r²SCANh gives Sn₄PdCa₂₃O₃₂ [P2/m] an average volume per atom of 14.3 Å^3/atom.
DFT (r2SCAN) predicts that TiZrHfSi₄SbSe [Amm2] has an average volume per atom of 17.6 Å^3/atom.
DFT (r2SCAN) gives Hf₅O₉S [Pca2₁] an average volume per atom of 12.0 Å^3/atom.
hybrid DFT (HSE06) gives zinc blende cadmium(II) sulfide [F4̄3m] an average volume per atom of 25.5 Å^3/atom. When it is measured, the volume is 24.81 Å³/atom (diffraction).
DFT (r2SCAN) gives Nb2O3(CO3)2 [C2/m] an average volume per atom of 13.7 Å^3/atom.
DFT (r2SCAN) predicts that Hf7WC8 [Fm-3m] has an average volume per atom of 12.1 Å^3/atom.
DFT (LDA) gives AlTaIr₂ [I4/mmm] an average volume per atom of 14.5 Å^3/atom.
DFT (r2SCAN) gives InMn₃C [Pm3̄m] an average volume per atom of 13.7 Å^3/atom.
r²SCAN+rVV10 predicts that Be₂HgTe₃ [Imm2] has an average volume per atom of 25.8 Å^3/atom.
r²SCAN+rVV10 predicts that Ga₂Mg₂Se₅ [P3̄m1] has an average volume per atom of 23.2 Å^3/atom.
DFT (r2SCAN) gives Ba9Fe3N10 [P63/m] an average volume per atom of 21.1 Å^3/atom.
r²SCAN+rVV10 gives In₉RbAs₈Te₂ [P4̄m2] an average volume per atom of 29.9 Å^3/atom.
r²SCAN+rVV10 predicts that NaYGaSbO6 [Pc] has an average volume per atom of 11.1 Å^3/atom.
DFT (r2SCAN) predicts that Re₃I₅Cl₄ [P2₁/m] has an average volume per atom of 36.1 Å^3/atom.
r²SCAN+rVV10 gives Bi₁₂TeO₂₀ [I23] an average volume per atom of 16.2 Å^3/atom.
hybrid DFT (HSE06) predicts that MgPH [C2] has an average volume per atom of 18.7 Å^3/atom.
DFT (r2SCAN) predicts that GaSr₃N₃ [P6₃/m] has an average volume per atom of 19.2 Å^3/atom. In experiments on it, the volume is 19.25 Å³/atom (235 K, diffraction).
DFT (r2SCAN) predicts that CaB₃N₄H [P2₁/c] has an average volume per atom of 10.5 Å^3/atom.
DFT (r2SCAN) predicts that Pd₇Se₆ [Pm3̄m] has an average volume per atom of 19.0 Å^3/atom.
DFT (r2SCAN) predicts that Ti₂Zn₃O₇ [Cmc2₁] has an average volume per atom of 10.2 Å^3/atom.
DFT (r2SCAN) predicts that NbHfO₄ [I4̄m2] has an average volume per atom of 13.8 Å^3/atom.
DFT (r2SCAN) predicts that GaCuPt₂ [Cmcm] (no spin) has an average volume per atom of 13.9 Å^3/atom.
r²SCAN+rVV10 gives La₄Te₃S₃ [Pmc2₁] an average volume per atom of 29.3 Å^3/atom.
DFT (LDA) gives Ti₄Sc₅N₇ [C2/m] an average volume per atom of 11.4 Å^3/atom.
DFT (r2SCAN) predicts that Ta7C8 [Fm-3m] has an average volume per atom of 11.7 Å^3/atom.
DFT (r2SCAN) predicts that Sc₂IF₅ [P4/mbm] has an average volume per atom of 21.4 Å^3/atom.
DFT (r2SCAN) predicts that Si5O(AsO4)6 [R-3] has an average volume per atom of 13.1 Å^3/atom.
DFT (r2SCAN) predicts that Be₂SiO₄ (beryllium orthosilicate) [I4̄2d] has an average volume per atom of 8.1 Å^3/atom. Experiment gives Be2SiO4 (R-3) a volume of 8.82 Å³/atom (diffraction).
DFT (r2SCAN) gives Sn₃CuRh₂Zr₃ [Imm2] an average volume per atom of 20.7 Å^3/atom.
r²SCAN+rVV10 gives Ba₉Na₁₄K₄O₁₈ [C2/m] an average volume per atom of 17.6 Å^3/atom.
DFT (r2SCAN) gives SnNiTh [F4̄3m] an average volume per atom of 23.5 Å^3/atom. In the lab, SnNiTh (F-43m) shows a volume of 23.35 Å³/atom (diffraction).
HSEsol predicts that CuCd2(BF4)2F6 [P-1] has an average volume per atom of 13.3 Å^3/atom.